According to DFT-PBE, Sn2CuAg5 (Pmm2) (+1.5% biaxial strain parallel to (001)) has a density of states within about 0.2 eV of the Fermi level of 0.250 states/eV per atom.
At the PBEsol+U level, MgZnSeTe (Pmm2) (+1% biaxial strain in the (001) plane) shows an energy relative to the unstrained cell of 0.811 meV/atom and a mean in-plane stress, positive in tension of 0.514 GPa.
At the rSCAN level, GaIn4AsSb4 (Cm) (remark: doubtful: it includes the strain energy of another functional's geometry) shows an energy of formation of -0.26 eV per atom.
According to DFT-PBEsol, Sr2ZnTeO6 (C2/m) (+1.5% biaxial strain in the (001) plane) has a lattice constant a of 9.848 Å, a lattice constant b of 5.689 Å, a lattice constant c of 5.664 Å, a density of 6.020 g/cm³, a mean distance to the nearest neighbour of 2.073 Å and a shortest distance from Sr to its first shell of neighbours of 2.506 Å. In the lab, Sr2ZnTeO6 (C2/m) shows b = 5.62 Å (room-temperature powder XRD, on the paper's own axes).
According to HSE06@PBE, an isolated sheet of InS has an ionization potential of 6.91 eV.
At the DFT-PBEsol level, AlGa4P2As3 (R3m) (-2.25% biaxial strain parallel to (0001)) shows a volume of 20.9 Å³ per atom.
At the MACE-MPA-0 (machine-learned potential) level, HgBa2Ca2Cu3O8 (P4/mmm) (+2.4% uniaxial strain along [100]) shows a volume of 15.6 Å³ per atom.
According to DFT-PBEsol, Ag3LiSn2H4 (C2) has a mean distance from the Sn site to its 2 nearest neighbours of 2.101 Å.
At the PW91 level, In3PAsN (Pm) shows a calculated band gap of 0.00 eV.
According to DFT (LDA), HgCdS2 (P3m1) (+0.75% biaxial strain parallel to (0001)) has an energy relative to the unstrained cell of 0.797 meV/atom and a mean in-plane stress, positive in tension of 0.691 GPa.
At the MACE-MPA-0+D3(BJ) (machine-learned potential) level, Cu2ClI (P4mm) shows an elastic constant C44 of 9.47 GPa and a Poisson's ratio (Hill average) of 0.331.
At the hybrid DFT (HSE06) level, Ti2AlCuO6 (R3) (-3% [1-100] uniaxial strain) shows a calculated band gap of 2.08 eV.
According to optB88-vdW, Ge3C5 (Cm) has a calculated band gap of 0.34 eV.
At the DFT-PBEsol level, HfZr3O8 (Pmmm) shows a volume of 10.8 Å³ per atom.
At the PET-OMAD-S (machine-learned potential) level, LiNa2F3 (P-3m1) (+2% biaxial strain parallel to (0001)) shows a lowest optical phonon at the zone centre (negative if imaginary) of 90.40 cm⁻¹.
According to DFT-PBEsol, TiBaO3 (Amm2) (-1.6% biaxial strain parallel to (001)) has a volume of 12.4 Å³ per atom. When unstrained TiBaO3 (Amm2) is measured, the volume is 12.87 Å³/atom (diffraction).
According to LAK, NiPd (Pm-3m) has a density of states within about 0.2 eV of the Fermi level of 0.933 states/eV per atom, a mean Fermi velocity of 3.986 10⁵ m/s, a spin polarisation near the Fermi level of -79.41 % and a largest spin moment on one atom of 1.015 μB.
At the PBE+D3(BJ) level, In2TeSe (R3m) shows a lattice constant a of 4.174 Å, a lattice constant c of 25.36 Å, a density of 5.679 g/cm³ and a mean distance to the nearest neighbour of 2.747 Å.
At the PET-OMat-S (machine-learned potential) level, RhRu (R-3m) shows a volume of 13.9 Å³ per atom.
At the LAK level, AlTi (P-6m2) shows a volume of 16.9 Å³ per atom.
At the PBEsol+U level, CuLiS (F-43m) shows an elastic constant C44 of 50.34 GPa.
At the CHGNet 0.3.0 (machine-learned potential) level, wurtzite ZnSe (P63mc) shows a volume of 23.7 Å³ per atom. Measurements on it find a volume of 22.39 Å³/atom (diffraction).
According to DFT-PBE, VNiSi (F-43m) has a bulk modulus of 167 GPa.
At the LAK level, Mn3O4 (Fdd2) (-2.4% [001] uniaxial strain) shows a net moment of 0.00 μB per atom. When unstrained Mn3O4 (body-centred tetragonal, I41/amd) is measured, the saturation moment per atom is 0.264 μB.
According to PBE+D4, GaInN2 (P-4m2) (-0.5% biaxial strain parallel to (001)) has an energy relative to the unstrained cell of 0.443 meV/atom and a mean in-plane stress, positive in tension of -0.933 GPa.
At the DFT (r2SCAN) level, MnSiN2 (Pna21) (FM ordering) shows an energy of formation of -0.99 eV per atom.
According to DFT-PBE, HgPtMg2 (P63/mmc) (remark: doubtful: it includes the strain energy of another functional's geometry) has an energy of formation of -0.40 eV per atom.
According to DFT-PBE, B19 MoIr (Pmma) has a volume of 15.0 Å³ per atom. Experimentally, it has a volume of 14.64 Å³/atom (diffraction).
At the WC level, ZrHf2C2N (P-3m1) shows a density of states within about 0.2 eV of the Fermi level of 0.166 states/eV per atom.
At the DFT-PBEsol level, an isolated sheet of As2Te2Se shows an ionization potential of 4.96 eV.
At the DFT-PBEsol level, Sb2GaP2As (P3m1) shows a volume of 27.3 Å³ per atom.
At the PBE+D3(BJ) level, CuO4I (I-42m) (remark: doubtful) shows a density of states within about 0.2 eV of the Fermi level of 0.241 states/eV per atom.